At the r²SCAN+rVV10 level, orthorhombic Cs2HgCd2Te4 (Ibam, #72) shows a shear elastic modulus of 10 GPa and an elastic modulus of 26 GPa.
According to DFT-PBEsol, Ga2O3 (Pnma) has an atomic volume of 11 A^3/atom. In the lab, Ga2O3 (C2/m) shows a volume of 10.44 Å³/atom (273 K, diffraction).
According to DFT-r2SCAN, neutral V_Sc in X2-scandium monosilicate has a vacancy-induced change in total magnetic moment of 1 μB.
At the DFT-r2SCAN level, cubic NiBe3 (Fm-3m, #225) shows a ΔEf of -0.3 eV/atom.
According to DFT-r2SCAN, orthorhombic Ba6Sr4Ac2Cu3O6N6 (Immm, #71) (remark: the magnetic order is undecided) has a maximum local moment m_max of 0.13 μB, a μ0M of 0.02 T and a spin polarization ratio at the Fermi energy (absolute value) of 83 %.
According to DFT-r2SCAN, hexagonal VFeCuB6 (P63/mmc, #194) has a magnetic moment of 0.3 μB per atom.
At the DFT-r2SCAN level, tetragonal Pt2ZnGa (I4/mmm, #139) shows a calculated density of 15.14 g/cm³, an energy relative to the most stable decomposition products of 57 meV atom⁻¹, a cohesive energy of the solid of 4.53 eV/atom and a density of states at the Fermi level of 0.21 per eV per atom.
At the DFT-HSE06 level, orthorhombic Na2S·5H2O (Cmcm, #63) shows a calculated lowest direct bandgap of 4.75 eV.
According to DFT-r2SCAN, tetragonal LiMgNi3Al2 (I4mm, #107) has a K0 of 58 GPa.
According to an estimate of Ce³⁺'s light (r²SCAN+U ΔSCF and a learned potential's force constants), Y2Be2SiO7 (C2/c) (remark: in a strongly distorted host) has a predicted Stokes shift ΔS of the Ce³⁺ activator of 0.53 eV and an est. emission FWHM per band (Ce³⁺ doublet, 300 K) of 305 meV.
According to DFT-r2SCAN, orthorhombic Cu2MgHfO4 (Pnnm, #58) has a K0 of 137 GPa.
At the DFT-r2SCAN level, monoclinic CaHfGeO5 (C2/c, #15) shows a calculated energy gap of 4.5 eV.
At the DFT-r2SCAN level, monoclinic Ti11Ge4N18 (C2/m, #12) shows a ΔEf of -1.3 eV/atom.
According to DFT-r2SCAN, hexagonal Cs2TcO3F3 (P63mc, #186) has a ΔEf of -2.3 eV/atom.
At the r²SCAN+rVV10 level, trigonal NaAl2TaN4 (P-3m1, #164) shows a magnetic moment of 0.0 μB per atom.
At the DFT-r2SCAN level, the (001) surface of BiIn2O3F3 (P21/c) shows an E_surf of 0.7 J m⁻².
According to DFT-r2SCAN, orthorhombic CaEu4C3P2 (Pnma, #62) has an atomic volume of 21 A^3/atom.
At the DFT-r2SCAN level, orthorhombic CsGdF4 (Pnma, #62) shows a K0 of 64 GPa.
According to evGW0, tetragonal lead(IV) oxide (I4/m, #87) has a calculated energy gap of 1.6 eV. When PbO2 (β, P42/mnm) is measured, the optical gap is 1.7 eV.
According to DFT-r2SCAN, rhombohedral La4Ti3O12 (R-3, #148) has a ΔEf of -3.6 eV/atom.
At the r²SCAN+U level, orthorhombic KNaMo3O10 (Pnma, #62) shows an atomic volume of 14 A^3/atom.
According to the study of doping limits (r²SCAN, against HSE06's band edges), cubic Cd4B6O13 (I-43m, #217) has a p-type doping limit relative to the valence band maximum of 1.37 eV and an n-type doping limit below the CBM of -0.31 eV.
According to r²SCAN+rVV10, the (-212) surface plane of triclinic Cs6Pb5InBr18 (P-1, #2) has an E_surf of 0.2 J m⁻².
At the DFT-r2SCAN level, the (100) surface plane of tetragonal Sc4WRu5 (P4/m, #83) shows an electron work function of 3.6 eV.
At the DFT-r2SCAN level, monoclinic Zn3Ta2O8 (C2/c, #15) shows a r2SCAN electronic dielectric constant of 4.15.
At the DFT-r2SCAN level, tetragonal ordered Sr2Ge0.5Si0.5 (P4/mmm, #123) shows a calculated density of 3.36 g/cm³, an energy relative to the most stable decomposition products of 7 meV atom⁻¹ and a cohesive energy of the solid of 3.17 eV/atom.
At the DFT-r2SCAN level, trigonal Co2Ni (P-3m1, #164) shows a ΔEf of 0.0 eV/atom.
According to r²SCAN+rVV10, HgAlPSe (Pca21) has a ΔEf of -0.5 eV/atom.
According to DFT-r2SCAN, Ba15V32Sb2O83(SeO3)15 (P1) has a ΔEf of -2.3 eV/atom.
According to r²SCAN, averaged at 300 K, over all directions, orthorhombic gallium(III) chloride (Cmce, #64) has an average hole effective mass of 4.27 m_e.
According to derived from r²SCAN, and from the RPA on the lowest face (on RPBE's orbitals, with r²SCAN's relaxation), tetragonal CuAl3P2Se2 (P-4m2, #115) has a Griffith critical stress intensity factor from the random-phase approximation of 0.27 MPa √m.
According to DFT-r2SCAN, cubic Mn4Ni7Sn6 (Im-3m, #229) has a shear elastic modulus of 46 GPa and an elastic modulus of 123 GPa.